First-principles data

| Crystal | Space group | Case | Theory | Remark | Result | measured |
|---|---|---|---|---|---|---|
| tricalcium tungstate | R-3 | at 4 GPa | PBE0@PBE | - | calculated smallest direct gap 5.997 eV | - |
| Al2PAs | R3m | +1% biaxial strain in the (0001) plane | GW (G₀W₀@PBEsol) | - | calculated electronic band gap 2.1 eV | - |
| Nb2W2Se7Te | Cm | +1.5% biaxial strain in the (100) plane | PBE+D3(BJ) | - | strain energy 5.307 meV/atom; average in-plane stress (tensile positive) 2.838 GPa | - |
| TiPtS4 | P2/m | - | PBE+D3(BJ) | - | formation energy -0.8 eV/atom | - |
| K2Li2GeSe4 | Fddd | - | DFT (PBE) | - | calculated density 3.229 g/cm3; average distance from each atom to its closest neighbor 2.643 angstrom; lattice parameter along the a axis 6.655 angstrom; unit-cell parameter b 13.85 angstrom; unit-cell parameter c 21.45 angstrom; mean distance d_avg of the 2 nearest atoms from the Li site 2.538 angstrom | - |
| CuGe4Se2Te3 | Cm | - | LAK | doubtful: it includes the strain energy of another functional's geometry | formation energy 0.1 eV/atom | - |
| Ta3VO10 | Pm | -1.5% biaxial strain in the (001) plane | DFT (r2SCAN) | - | directional harmonic mean hole mass ⟨1/m_h*⟩⁻¹ 2.485 m_0; strain energy 6.486 meV/atom; average in-plane stress (tensile positive) -5.459 GPa | - |
| TiIrSi | Pnma | - | DFT (PBE) | - | calculated electronic band gap 0.0 eV | - |
| GeSnO4 | Cmmm | - | MACE-MPA-0+D3(BJ) (machine-learned potential) | - | mean atomic volume 11 A^3/atom | - |
| ZrNb6N7 | R-3m | - | DFT (PBE) | - | DOS within ~0.4 eV of E_F 0.450 states/eV per atom | - |
| Sn7Si | P3m1 | -1.5% biaxial strain in the (0001) plane | GFN1-xTB (tight binding) | - | mean atomic volume 32 A^3/atom | - |
| HfGeSiN4 | Cm | -1.2% biaxial strain in the (001) plane | DFT (PBE) | - | lattice parameter along the a axis 9.886 angstrom; unit-cell parameter b 6.020 angstrom; unit-cell parameter c 6.190 angstrom; calculated density 7.088 g/cm3; average distance from each atom to its closest neighbor 1.839 angstrom; minimum first-shell distance around Hf 2.024 angstrom | - |
| cubic potassium hexabromostannate(IV) | Fm-3m | +0.8% biaxial strain in the (001) plane | DFT (r2SCAN) | - | strain energy 0.192 meV/atom; average in-plane stress (tensile positive) 0.143 GPa | - |
| moschelite (mercury(I) iodide) | - | +0.75% uniaxial strain along [100] | rev-vdW-DF2 | - | mean atomic volume 36 A^3/atom | unstrained HgI (I4/mmm): volume = 35.39 Å³/atom (diffraction) |
| GeSn2N4 | Pm | - | PET-OMat-S (machine-learned potential) | without LO-TO splitting | maximum zone-center phonon frequency (no LO-TO splitting) 796 1/cm | - |
| SrRu2As2 | I4/mmm | -2% uniaxial strain along [100] | DFT (PBEsol) | - | DOS within ~0.2 eV of E_F 0.362 states/eV per atom; strain energy 3.647 meV/atom; σ (uniaxial, tension positive) -2.850 GPa | - |
| GePb3C3Sn | Pmm2 | - | DFT (r2SCAN) | - | lattice parameter along the a axis 3.788 angstrom; unit-cell parameter b 7.923 angstrom; unit-cell parameter c 5.522 angstrom; calculated density 8.506 g/cm3; average distance from each atom to its closest neighbor 2.330 angstrom; minimum first-shell distance around Sn 2.238 angstrom | - |
| YLuO3 | P63/mmc | - | DFT (PBEsol) | - | mean atomic volume 14 A^3/atom | - |
| LaNi2Si2 | I4/mmm | - | DFT (PBEsol) | - | DOS within ~0.2 eV of E_F 0.759 states/eV per atom | - |
| tungsten disulphide | P63/mmc | +1.5% biaxial strain in the (0001) plane | PBE+D3(BJ) | - | low-frequency dielectric constant 12 | - |
| cobalt metal | Fm-3m | - | DFT (PBE) | - | DOS within ~0.2 eV of E_F 1.193 states/eV per atom; mean Fermi velocity ⟨v_F⟩ 3.672 10⁵ m/s; electron spin polarization in an energy window around E_F -74.48 %; G_VRH 101.5 GPa; Hill Young's modulus E_H 263.0 GPa; elastic tensor component C11 292.7 GPa | Young's modulus = 199.7 GPa (β (fcc), 298 K), C11 = 225 GPa (298 K); Co (P63/mmc): shear modulus = 74.82 GPa (polycrystal, 298 K) |
| AuAlS2 | P4/mmm | -0.5% biaxial strain in the (010) plane | rev-vdW-DF2 | - | unit-cell parameter c 5.091 angstrom; calculated density 6.869 g/cm3; average distance from each atom to its closest neighbor 2.545 angstrom; minimum first-shell distance around Au 2.545 angstrom; maximum first-shell Au–neighbour separation r_max 2.615 angstrom; out-of-plane strain normal to (010) 0.519 % | - |
| MgZnSiO4 | I212121 | +0.5% uniaxial strain along [010] | DFT (PBEsol) | - | strain energy 0.015 meV/atom; σ (uniaxial, tension positive) 0.223 GPa | - |
| zinc silicon nitride | P-6m2 | - | PBE+D3(BJ) | without LO-TO splitting | maximum zone-center phonon frequency (no LO-TO splitting) 719 1/cm | - |